Computed values

antifluorite K2Te | DFT-PBEsol | electron effective mass 0.29 m0
BaAlSiH in Cm | DFT-PBEsol (remark: doubtful) | lattice constant a 7.446 angstrom | lattice constant b 4.301 angstrom | mean nearest-neighbour (NN) spacing 2.140 angstrom
Na2Te in Fm-3m | DFT-PBEsol | lattice constant a 7.241 angstrom | crystal density 3.037 g/cm³ | mean nearest-neighbour (NN) spacing 3.135 angstrom | shortest bond length from Te to its first coordination sphere 3.135 angstrom | maximum first-shell Te–neighbour separation r_max 3.135 angstrom; vs expt.: a = 7.329 Å (antifluorite), density = 2.9 g/cm³
Ca3PCl3 in Pm-3m | DFT (LDA) | atomic volume 25 Å³ per atom; vs expt.: volume = 26.22 Å³/atom (diffraction)
WMoC in I-4m2 | PET-MAD-S 1.6 (machine-learned potential) | wavenumber of the lowest-lying optical phonon at the Brillouin zone centre (negative if imaginary) 109.7 cm-1
CsKBr2 in P4/mmm | DFT-PBE | atomic volume 45 Å³ per atom
c-BN, under uniaxial strain of -1.5% in the [110] direction | DFT-PBEsol | wavenumber of the lowest-lying optical phonon at the Brillouin zone centre (negative if imaginary) 1044 cm-1 | average lattice thermal conductivity at 300 K 911.8 W/mK | orientation-averaged phonon thermal conductivity at 300 K for isotopically pure material 1898 W/mK; vs expt.: unstrained BN (F-43m): thermal conductivity = 760 W/(m K) (300 K)
B2NP in Cm, -0.75% uniaxial strain along [010] | GFN1-xTB (tight binding) | atomic volume 10 Å³ per atom
In2AlN3 in P-3m1, under uniaxial strain of -2.4% in the [0001] direction | revPBE | electron effective mass 0.23 m0
MgCaO2 in R-3m | DFT-PBEsol | crystal density 3.500 g/cm³ | mean nearest-neighbour (NN) spacing 2.219 angstrom | lattice constant a 3.184 angstrom | cell parameter along the c axis 15.62 angstrom | average distance from the Ca site to its 6 nearest neighbors 2.327 angstrom
β-BeO | DFT (r2SCAN) (remark: doubtful: it includes the strain energy of another functional's geometry) | energy difference ΔE with respect to the wurtzite phase 15.93 meV/atom
CaZn2As2 in P-3m1, at p = 4 GPa | DFT (r2SCAN) | electron effective mass 0.30 m0
GeC in R-3m, (0001) biaxial strain, ε = -1.2% | DFT-PBEsol | polycrystalline transverse sound velocity 4.831 km/s | Debye temperature from elastic constants 693.5 K
LiBSnO4 in I-4 | DFT-PBEsol (remark: without LO-TO splitting) | highest Γ-point phonon frequency 920 cm-1
AgAl in P3m1 | DFT (r2SCAN) (remark: doubtful) | N(E) within ~0.2 eV of EF 0.267 states/eV per atom | mean magnitude of the group velocity on the Fermi surface 7.696 10⁵ m/s
zinc-blende InP in F-43m | DFT-PBE | mh* (harmonic average over directions) 0.095 m0; vs expt.: hole mass = 0.4 m_e (sphalerite)
ZnSe, under uniaxial strain of -2% in the [111] direction | DFT-PBE | atomic volume 24 Å³ per atom; vs expt.: unstrained ZnSe (F-43m): volume = 22.76 Å³/atom (diffraction)
Ga2AlPN2 in I-4m2 | PET-OMat-S (machine-learned potential) | atomic volume 14 Å³ per atom
AgAlSi in P4/nmm | DFT-PBEsol (remark: doubtful) | bare c-axis plasma frequency ωp,c 4.131 eV
delafossite AgRhO2 in R-3m | rSCAN (remark: doubtful) | mh* (harmonic average over directions) 2.231 m0
rocksalt SrS in Fm-3m, at p = 2 GPa | DFT-PBEsol (remark: without LO-TO splitting) | highest Γ-point phonon frequency 199 cm-1; vs expt.: SrS (NaCl type, Fm-3m) at ambient pressure: zone-centre TO phonon = 194 cm⁻¹
body-centered tetragonal In | PW91 | atomic volume 27 Å³ per atom; vs expt.: volume = 26.02 Å³/atom (diffraction)
KTaO3 in Pm-3m, (001) biaxial strain, ε = +1.5% | DFT-PBEsol | crystal density 6.835 g/cm³ | mean nearest-neighbour (NN) spacing 2.171 angstrom | shortest bond length from Ta to its first coordination sphere 1.985 angstrom | maximum first-shell Ta–neighbour separation r_max 2.025 angstrom | (001) out-of-plane strain -0.494 %; vs expt.: unstrained KTaO3 (cubic perovskite, Pm-3m): density = 7.012 g/cm³
NbO in Pm-3m | DFT-PBEsol | compression modulus 266 GPa
wurtzite MgSe, at p = 4.5 GPa | DFT-PBEsol (remark: doubtful) | c-axis lattice thermal conductivity at 300 K 8.709 W/mK
AlBN2 in P-4m2, applied [001]–[100] shear of +3% | DFT-PBEsol | mh* (harmonic average over directions) 1.295 m0 | G_VRH 181.8 GPa | aggregate Young's modulus Y (VRH) 444.9 GPa | energy relative to the unstrained structure 4.568 meV/atom | shear component of the stress tensor 6.072 GPa
ordered HgSe0.5S0.5 in P-4m2 | PBE0 | calculated energy gap 0.0 eV
WVN2 in P-6m2 | DFT-PBE | atomic volume 10 Å³ per atom
CaScSiH in P-6m2 | DFT-PBEsol | Debye temperature from elastic constants 404.4 K
Hf2CO in P-3m1 | SevenNet-0 (machine-learned potential) | wavenumber of the lowest-lying optical phonon at the Brillouin zone centre (negative if imaginary) 107.1 cm-1
LuInO3 in R-3c | DFT (r2SCAN) | enthalpy of formation -2.7 eV/atom
CaGe2 in I4/mmm | DFT-PBEsol (remark: doubtful: the cell is unstable against strain in DFT) | second-order elastic constant C11 53.42 GPa | second-order elastic constant C12 30.22 GPa | second-order elastic constant C13 10.48 GPa | second-order elastic constant C33 169.9 GPa | second-order elastic constant C44 -21.26 GPa